Simulation summary

DFT (PBEsol) predicts that Ge1 Nb6 Sb1 (Pm$\bar{3}$) ((1,1) superlattice) has a heat of formation of -0.3 eV per atom.
HSE06 hybrid DFT gives Ag2 Cd2 La1 P4 Sc1 (P3m1) ((2,2) superlattice) a heat of formation of -0.7 eV per atom.
SevenNet-0 (machine-learned potential) predicts that Hg5 S1 Se1 Te4 Zn1 (P3m1) ((1,1) superlattice) has a heat of formation of -0.2 eV per atom.
HSE06 hybrid DFT predicts that SnZnSSe (P3m1) (remark: doubtful: it includes the strain energy of another functional's geometry) has a heat of formation of -0.5 eV per atom.
HSE06 hybrid DFT gives MnCoFe2Al8 (P4/mmm) (1 + 1 superlattice) a heat of formation of -0.1 eV per atom.
PET-OMat-S (machine-learned potential) predicts that Mn3Fe3Ge2 (Pmmm) (1 + 1 superlattice) has a heat of formation of -0.1 eV per atom.
r2SCAN meta-GGA predicts that B19 WIr (Pmma) has a heat of formation of -0.3 eV per atom.
r2SCAN meta-GGA predicts that Al3 Hf4 In3 Os2 (P$\bar{6}$m2) ((1,1) superlattice) has a heat of formation of -0.3 eV per atom.
DFT (PBEsol) predicts that As1 Ba2 Bi1 Cu2 (P$\bar{3}$m1) ((2,2) superlattice) has a heat of formation of -0.6 eV per atom.
r2SCAN meta-GGA predicts that Ag1 Co1 Cu4 (Amm2) ((1,1) superlattice) (remark: doubtful: it includes the strain energy of another functional's geometry) has a heat of formation of 0.2 eV per atom.
DFT (PBEsol) predicts that Au1 Mg1 Pt1 Ta1 (P4/mmm) ((2,2) superlattice) has a heat of formation of -0.5 eV per atom.
AM05 gives Ge2 La1 Pt1 (Cmcm) (remark: doubtful: it includes the strain energy of another functional's geometry) a heat of formation of -0.9 eV per atom.
DFT-LDA gives Bi2 Fe2 N1 Sr2 (C2/m) (remark: not the ground state; doubtful) a heat of formation of -0.5 eV per atom.
r2SCAN meta-GGA gives As5 Sb1 (Cm) (remark: doubtful: it includes the strain energy of another functional's geometry) a heat of formation of 0.0 eV per atom.
DFT (PBEsol) predicts that Eu1 O2 Rb1 (R$\bar{3}$m) has a heat of formation of -2.4 eV per atom.
RPA@r²SCAN gives Hf2ZrN (Cmmm) a heat of formation of -1.0 eV per atom.
RPA@r²SCAN predicts that Ge2 Ni2 Pd1 Pt1 (P4mm) ((1,1) superlattice) has a heat of formation of -0.4 eV per atom.
DFT (PBEsol) gives Ga2 Y1 Zn2 (P4/nmm) a heat of formation of -0.5 eV per atom.
DFT (PBEsol) gives Ir2Co2SiGe (P4mm) (1 + 1 superlattice) a heat of formation of -0.3 eV per atom.
RPA@r²SCAN gives Ru1 Ti1 (P4/nmm) a heat of formation of -0.3 eV per atom. Measurements on Ru1 Ti1 (Pm-3m) find a formation enthalpy of -154 kJ/mol (by calorimetry).
r2SCAN meta-GGA predicts that I6 K2 Ru1 (Fm$\bar{3}$m) (remark: doubtful: it includes the strain energy of another functional's geometry) has a heat of formation of -0.9 eV per atom.
PET-OMat-S (machine-learned potential) gives Sb3 Te2 (R$\bar{3}$m) (remark: doubtful: it relaxed to a cell whose proportions differ from the given one's by over 8%) a heat of formation of -0.1 eV per atom.
DFT (PBEsol) gives Nb2 Si4 Ti1 Zr1 (Pm) a heat of formation of -0.8 eV per atom.
DFT (PBEsol) predicts that AlInSe2 (P4/mmm) (1 + 1 superlattice) has a heat of formation of -0.4 eV per atom.